PbTiO2S (Amm2), pressure: 4 GPa by DFT-LDA => volume 15 Å³/atom
tetragonal thallium monoselenide by vdW-DF-C09 => volume 28 Å³/atom; vs expt.: volume = 28.02 Å³/atom (diffraction)
Ru3Ir (Pmm2) by GGA-PBEsol => volume 13 Å³/atom
ordered Ba0.5Sr0.5TiO3 (I4mm), under uniaxial strain of +2% in the [100] direction by rigid-ion Morse (force field) (remark: doubtful) => volume 13 Å³/atom
ordered Hf0.125Ti0.875Si (Pm), under uniaxial strain of -0.5% in the [010] direction by r²SCAN => volume 15 Å³/atom
zinc-blende aluminum nitride by PET-MAD-S 1.6 (machine-learned potential) => volume 10 Å³/atom; vs expt.: AlN (P63mc): volume = 10.43 Å³/atom (diffraction)
NbMo (Pm-3m) by r2SCAN+SOC => volume 17 Å³/atom
Y2TaPO8 (Cm) by GGA-PBE => volume 12 Å³/atom
Ti3O5 (trititanium pentoxide) (C2/m), -0.5% biaxial strain parallel to (100) by GFN1-xTB (tight binding) => volume 10 Å³/atom; vs expt.: unstrained Ti3O5 (C2/m): volume = 10.93 Å³/atom (diffraction)
rock-salt lithium hydride, -3.6% biaxial strain parallel to (111) by GGA-PBE => volume 8 Å³/atom; vs expt.: unstrained LiH (Fm-3m): volume = 8.45 Å³/atom (diffraction)
TaW2CN2 (P3m1) by GGA-PBE => volume 11 Å³/atom
YAlO3 (yttrium orthoaluminate) (R32), under uniaxial strain of -1% in the [0001] direction by MACE-MPA-0+D3(BJ) (machine-learned potential) => volume 11 Å³/atom; vs expt.: unstrained YAlO3 (P63/mmc): volume = 12.34 Å³/atom (diffraction)
W3Re (R-3m) by r²SCAN => volume 15 Å³/atom
La2ScAlO6 (P4/mmm), pressure: 10 GPa by GGA-PBEsol => volume 11 Å³/atom
YLuSi2O7 (C2) by PET-OMAD-S (machine-learned potential) => volume 13 Å³/atom
AgCoAl (I4mm) by GGA-PBEsol => volume 13 Å³/atom
Na2HgGeO4 (Pmm2), pressure: 3 GPa by GGA-PBEsol => volume 12 Å³/atom
WTi3C4 (R-3m), -2% biaxial strain in the (0001) plane by GFN1-xTB (tight binding) => volume 9 Å³/atom
TaNb5N6 (Cm), -1.5% biaxial strain parallel to (001) by PET-OMAD-S (machine-learned potential) => volume 10 Å³/atom
NaNbS2 (P6_3/mmc), -3% biaxial strain parallel to (10-10) by GGA-PBEsol => volume 17 Å³/atom; vs expt.: unstrained NaNbS2 (P63/mmc): volume = 17.81 Å³/atom (diffraction)
In (I41/amd) by PET-MAD-S 1.6 (machine-learned potential) => volume 27 Å³/atom; vs expt.: In (I4/mmm): volume = 25.49 Å³/atom (diffraction)
NaCl-type gadolinium bismuthide, -0.8% biaxial strain parallel to (111) by GGA-PBEsol => volume 31 Å³/atom
MnSe (Pmc21), -3% uniaxial strain along [100] by DFT-LDA => volume 21 Å³/atom; vs expt.: unstrained MnSe (P63mc): volume = 24.70 Å³/atom (diffraction)
FeCoPdNi (Pmmm) by EAM (force field) => volume 12 Å³/atom
ScTlS2 (P6_3/mmc), -1% biaxial strain parallel to (10-10) by PET-OMAD-S (machine-learned potential) => volume 22 Å³/atom
TiNbO4 (Pmma), under uniaxial strain of -2.25% in the [010] direction by GGA-PBEsol => volume 18 Å³/atom
ordered Sn0.375Si0.125Ge0.5 (R3), +1% biaxial strain parallel to (0001) by GGA-PBEsol => volume 24 Å³/atom
ordered Ge0.125Si0.875 (Amm2) by Tersoff (force field) => volume 20 Å³/atom
rock-salt TiN (Fm-3m) by CHGNet 0.3.0 (machine-learned potential) => volume 10 Å³/atom; vs expt.: volume = 9.51 Å³/atom (diffraction)
NiHgPb4 (I422) by GGA-PBE => volume 26 Å³/atom
La2Ag2Ti3O10 (I4/mmm), pressure: 10 GPa by PET-OMat-S (machine-learned potential) => volume 12 Å³/atom; vs expt.: La2Ag2Ti3O10 (I4/mmm) at ambient pressure: volume = 12.43 Å³/atom (diffraction)
La5Pb3 (P6_3/mcm) by PBE+D3(BJ) => volume 35 Å³/atom